Computed values

Pb₂Fe₂OS₂F₂ (I4/mmm), at 6 GPa / AM05 / density of states within about 0.2 eV of the Fermi level 0.522 states/eV per atom / spin polarisation near the Fermi level -41.60 % / largest spin moment on one atom 3.178 μB
V₄GaC₂P (P6̄m2) / PBEsol (remark: without LO-TO splitting) / highest zone-center phonon 689 cm-1
Ca6S5Se (C2/m) / LAK / theoretical band gap 3.01 eV
Ca4Pd4LiZn (C2/m) / r²SCAN / lowest optical phonon at the zone centre (negative if imaginary) 77.90 cm⁻¹
ZnGa₂Se₄ (P4̄2m) / r²SCAN (remark: without LO-TO splitting) / highest zone-center phonon 271 cm-1 [experiment: ZnGa2Se4 (alloy, I-42m): highest zone-centre phonon 265.3 cm⁻¹ (Raman)]
Ca3CoC4 (C2/m), -1% biaxial strain in the (100) plane / PBEsol+DMFT / theoretical band gap 0.00 eV
ordered Sn₀.₅Ge₀.₂₅Si₀.₂₅ (Pmm2) / r²SCAN / theoretical band gap 0.00 eV
TiNbSi₃C₅ (P3m1) / HSE06 / volume 11.6 Å³/atom
B₂Al₄Sb₅As (P3m1) / HSE06 / formation energy 0.03 eV/atom
Na₂HgSiS₄ (I4̄2m), on the lattice of Na2HgSiSe4 / HSE06 / theoretical smallest direct gap 2.161 eV
Na₂ThAu₂Te₄ (C2/m) / PBEsol / shear modulus (Hill average) 9.85 GPa / Young's modulus (Hill average) 25.52 GPa / Poisson's ratio (Hill average) 0.295 / longitudinal speed of sound in a polycrystal 2.139 km/s / transverse speed of sound in a polycrystal 1.153 km/s / elastic Debye temperature 124.1 K
KLaSn2O6 (C2/m) / PBEsol / theoretical smallest direct gap 2.716 eV
GaAl₄As₄Sb (Imm2) / PET-OMAD-S (machine-learned potential) (remark: without LO-TO splitting) / highest zone-center phonon 372 cm-1
Hg₃MgSeTe₃ (Pmm2) / SOGGA / bulk modulus 43 GPa
CaRh₂GeP (I4mm) / PET-OMAD-S (machine-learned potential) / volume 16.4 Å³/atom
ordered Rb₀.₆K₀.₄I (Immm) / LDA (remark: doubtful: it includes the strain energy of another functional's geometry) / formation energy -1.68 eV/atom
GeBiSe₃ (R3̄), on the lattice of SiBiSe3 / HSE06+D3(BJ) / theoretical smallest direct gap 0.744 eV
TiSnGe₂O₈ (Imm2) / PBEsol / formation energy -2.04 eV/atom
Pb₂AlTaO₆ (Fm3̄m), at 6 GPa / PBEsol / volume 11.6 Å³/atom
KLuS₂ (R3̄m), on the lattice of KInS2 / SCAN / theoretical band gap 2.57 eV [experiment: KLuS2 (R-3m): optical gap 4.03 eV (at room temperature, by photoluminescence excitation, on Eu-doped single-crystalline platelets)]
ordered AlP₀.₂Sb₀.₈ (R3m), at 1.5 GPa / PBEsol / lowest optical phonon at the zone centre (negative if imaginary) 36.71 cm⁻¹ / mean lattice thermal conductivity at 300 K 18.91 W/(m K) / lattice thermal conductivity across the c axis at 300 K 20.58 W/(m K) / mean lattice thermal conductivity at 300 K with a single isotope of each element 19.15 W/(m K)
Ti₄Ta₄CrMo (P1̄) / LDA / density of states within about 0.2 eV of the Fermi level 1.280 states/eV per atom
PbGe₅P₆ (Cm) / r2SCAN+D3(BJ) / density 4.614 g/cm³ / mean distance to the nearest neighbour 2.363 Å / lattice constant a 6.403 Å / lattice constant b 11.09 Å / lattice constant c 7.958 Å / β of the conventional cell 105.5 °
MgIn₂Te₄ (P4̄2m) / PBEsol / bulk modulus 27 GPa